DFT results

When Hf6SnGeN2 [Amm2, #38] (superlattice with 1/1 periodicity) is calculated with PET-OMat-S (machine-learned potential), the Debye temperature (elastic) is 305.4 K.

When Y2CrFeIn [Pmmm, #47] (superlattice with 1/1 periodicity) is calculated with PBEsol, the Debye temperature (elastic) is 298.1 K.

We ran PBEsol on TiMgGa [P63/mmc, #194] and found that its Debye temperature (elastic) is 465.5 K.

When WNi4 [Immm, #71] is calculated with MACE-MPA-0 (machine-learned potential), the Debye temperature (elastic) is 400.4 K.

We ran HSE06 on ordered Mg0.5Zn0.5S [P3m1, #156] (superlattice with 3/3 periodicity) and found that its Debye temperature (elastic) is 353.5 K.

When IrGe (Pnma) is measured, the Debye temperature is 160 K (polycrystal, calorimetric, T^3 term of normal-state low-temperature heat capacity). When IrGe [P63/mmc, #194] is calculated with SOGGA, the Debye temperature (elastic) is 302.2 K.

We ran PET-OMAD-S (machine-learned potential) on Cs2Zn2AsP [P-6m2, #187] (superlattice with 1/1 periodicity) and found that its Debye temperature (elastic) is 237.7 K.

When RhPtAg [P2/c, #13] (superlattice with 2/2 periodicity) is calculated with PBEsol, the Debye temperature (elastic) is 308.3 K.

We ran PET-OMat-S+D3(BJ) (machine-learned potential) on Ca2MoSeO8 [I-4, #82] (superlattice with 1/1 periodicity) and found that its Debye temperature (elastic) is 454.6 K.

We ran MACE-MPA-0 (machine-learned potential) on TiMn2B [Cmcm] and found that its Debye temperature (elastic) is 605.4 K.

When LaCuAuGaGe [Imm2, #44] (superlattice with 1/1 periodicity) is calculated with PET-MAD-S 1.6 (machine-learned potential), the Debye temperature (elastic) is 255.4 K.

When MnRuAs2P2 [P2/m, #10] (superlattice with 1/1 periodicity) is calculated with PET-OMat-S (machine-learned potential), the Debye temperature (elastic) is 509.1 K.

When VWB4 [Pmma, #51] (superlattice with 2/2 periodicity) is calculated with PBEsol, the Debye temperature (elastic) is 740.3 K.

When CdZn2SeTe2 [C222] is calculated with PBEsol, the Debye temperature (elastic) is 220.1 K.

When KNaTe [P4/nmm] is calculated with PBEsol, the Debye temperature (elastic) is 182.5 K.

When TiAg3 [Pmmn, #59] is calculated with PET-MAD-S 1.6 (machine-learned potential), the Debye temperature (elastic) is 258.1 K.